Calculated properties

With r2SCAN, we obtain for rhombohedral Al4C3 (space group R-3m) (+2.4% uniaxial strain along [0001]) a cell volume per atom of 11.6 Å³/atom. Experiment gives unstrained Al4C3 (R-3m) a volume of 11.42 Å³/atom (diffraction).
With PET-MAD-S 1.6 (machine-learned potential), we obtain for Ta2TiCN2 (space group P-6m2) a G_VRH of 166.7 GPa, a VRH-averaged elastic modulus E of 410.5 GPa, a second-order elastic constant C11 of 500.4 GPa, a second-order elastic constant C12 of 96.78 GPa, a second-order elastic constant C13 of 125.5 GPa and a second-order elastic constant C33 of 608.0 GPa.
With PBEsol, we obtain for D022 HfAl3 (space group I4/mmm) a mean density of states in a window of roughly ±0.2 eV centred on EF of 0.314 states/eV per atom, an average electron speed at the Fermi level of 6.510 10⁵ m/s, an isotropically averaged Drude plasma energy of 4.833 eV, a bare in-plane plasma frequency ωp,ab of 4.945 eV, an intraband plasma energy for polarisation parallel to the c axis of 4.600 eV and a ⟨ρλ⟩ (orientational average) of 15.15 10⁻¹⁶ Ω m².
Calculations on HfZr2C3 (space group I4/mmm) with PET-OMAD-S (machine-learned potential) yield a bulk modulus K of 227 GPa.
Calculations on AlRhCu6 (space group P-6m2) with MACE-MPA-0 (machine-learned potential) yield a second-order elastic constant C44 of 40.65 GPa, a polycrystalline Poisson's ratio ν (Hill average) of 0.363, a longitudinal sound speed in the polycrystalline material of 4.880 km/s, a shear sound speed (polycrystalline) of 2.266 km/s and a Debye temperature ΘD from the average sound velocity of 326.8 K.
With r2SCAN, we obtain for ordered Ta0.4Nb0.6 (space group R-3m) a mean density of states in a window of roughly ±0.2 eV centred on EF of 1.246 states/eV per atom, a G_VRH of 51.33 GPa, a VRH-averaged elastic modulus E of 141.1 GPa, a second-order elastic constant C11 of 249.4 GPa, a second-order elastic constant C12 of 153.8 GPa and a second-order elastic constant C13 of 153.9 GPa.
With rSCAN, we obtain for wurtzite AlP (space group P63mc) a cell volume per atom of 20.5 Å³/atom.
Calculations on orthorhombic FeS2 (uniaxial strain ∥ [001]: +3%, transverse dimensions constant) with PBEsol yield a ΔE vs. the undeformed cell of 11.47 meV per atom and a uniaxial stress (tension positive) of 9.431 GPa.